Calculated properties

Compound	Space group	Case	expt.	Theory	Remark	Result
PdSeS	Pca21	-	PdSeS (alloy, Pbca): band gap = 0.65 eV	HSE06	doubtful: the result may owe much to the strain of another method's geometry	calculated smallest direct gap 1.087 eV
B27 titanium monosilicide(010) surface	-	5.4 Å thick layer	-	PBEsol	-	E_vac − EF 4.15 eV